DFT results

r²SCAN gives trigonal AlGa3In4N8 (space group P3m1, #156) (biaxially strained by -1% in the (11-20) plane) a unit cell dimension a of 3.336 angstrom, a c lattice constant of 21.74 angstrom, a mass per unit volume of 6.343 g/cc, a mean NN distance of 2.002 angstrom, a shortest Ga–neighbor distance in the first coordination shell of 1.921 angstrom and a maximum first-shell Ga–neighbour separation r_max of 2.025 angstrom.
SevenNet-0+D3(BJ) (machine-learned potential) gives MgZnIr4O8 (space group F-43m) a volume of 12 A^3/atom.
PBEsol predicts that orthorhombic TiKOSe (space group Pmm2, #25) has a magnetization M of 0.2 μB per atom.
PBE predicts that tetragonal Ti2CaBaO6 (space group P4/mmm, #123) (sheared by +5.4% between the [110] and [001] axes) has a strain energy Es of 9.055 meV atom⁻¹ and a σ_shear of 4.837 GPa.
PBEsol gives triclinic Nb2ZrSi3O12 (space group P1, #1) a mass per unit volume of 3.226 g/cc, a mean NN distance of 1.693 angstrom, a unit cell dimension a of 5.750 angstrom, a b of 5.855 angstrom, a c lattice constant of 8.624 angstrom and a ⟨dNN⟩ (Nb site, 4-fold coordination) of 1.914 angstrom.
When InNaTe2 (I4/mcm) at ambient pressure is measured, the volume is 31.53 Å³/atom (diffraction). r²SCAN gives tetragonal InNaTe2 (space group I4/mcm, #140) (pressure: 2 GPa) a volume of 29 A^3/atom.
PET-OMat-S (machine-learned potential) predicts that tetragonal Ti2S2Te (space group I41md, #109) has a formation energy per atom of -0.9 eV/atom.
AM05 predicts that hexagonal GaV2N (space group P63/mmc, #194) (uniaxial [0001] strain of -2%) has a computed Eg of 0.0 eV.
PBE+D3(BJ) predicts that monoclinic Mo2W2S3Te5 (space group Pm, #6) (uniaxial [100] strain of +0.75%) has a computed minimum direct band gap of 0.903 eV.
PBE gives BaPtAl (space group P-6m2) (on the lattice of BaPtSb) a computed Eg of 0.0 eV.
Measurements on unstrained WO3 (P21/c) find a bulk modulus of 27 GPa. PBEsol gives cubic tungstia (WO3) (space group Pm-3m, #221) (in the unit cell of ReO3) a bulk modulus of 285 GPa.
Experimentally, Fe0.5Pd0.5 (alloy, Fm-3m) has a saturation moment per atom of 1.586 μB. r²SCAN gives PdFe (space group R-3m) a magnetization M of 1.6 μB per atom.
PBE gives TiPt2NiSi4 (space group Pm) (+2.4% biaxial strain in the (010) plane) a volume of 15 A^3/atom.
In the lab, Fe (Im-3m) shows a shear modulus of 81.6 GPa (293 K), a Young's modulus of 211 GPa (ferrite (bcc), 293 K, dynamic technique), a C11 of 243.1 GPa (measured constants extrapolated to 0 K), a C12 of 141 GPa (α, single crystal) and a C44 of 118 GPa (bcc, single crystal, 298 K). MEAM (force field) predicts that ferrite (elemental iron) has an arithmetic mean of the Voigt and Reuss shear moduli of 86.20 GPa, an E_Hill of 221.9 GPa, an elastic stiffness coefficient c11 of 242.3 GPa, an elastic stiffness coefficient c12 of 139.0 GPa and an elastic stiffness coefficient c44 of 121.5 GPa.
PBEsol predicts that cubic CuCo (space group Fd-3m, #227) (remark: doubtful) has a configurational energy (R-3m ordering taken as zero) of -8.083 meV atom⁻¹.
LDA gives rhombohedral SnZrPb2O6 (space group R3m, #160) (remark: doubtful: it includes the strain energy of another functional's geometry) an energy relative to the P4mm phase of -21.25 meV atom⁻¹.
rVV10 predicts that orthorhombic GeZnO2 (space group Pmma, #51) (remark: doubtful: the gap is so narrow that the bands may be crossed or inverted) has a computed Eg of 0.1 eV.
PBEsol predicts that cubic InPd2Ni (space group F-43m, #216) has a computed Eg of 0.0 eV.
PET-OMAD-S (machine-learned potential) gives hexagonal InCaGe (space group P-62m, #189) a lowest optical phonon frequency at Γ (imaginary shown as negative) of 62.68 cm^-1.
PBEsol predicts that ZrGe2SiO8 (space group Cmmm) (-0.8% biaxial strain in the (001) plane) has a volume of 10 A^3/atom.
PBE predicts that hexagonal LuH3O3 (space group P63, #173) has a volume of 9 A^3/atom.
In experiments on LaNbO4 (C2/c), the optical gap is 4.35 eV (from a fit that allows for excitons, at an unstated temperature, by diffuse reflectance, on a powder). PBE gives scheelite lanthanum orthoniobate (biaxially strained by +2% in the (001) plane) a computed Eg of 4.1 eV.
PBE predicts that monoclinic ReNbSi4 (space group C2/m, #12) (biaxially strained by +0.8% in the (001) plane) has a volume of 14 A^3/atom.
In the lab, Mo (Im-3m) shows a bulk modulus of 261.2 GPa (bcc, polycrystal, 298 K). PBEsol gives Mo (space group Im-3m) a bulk modulus of 284 GPa.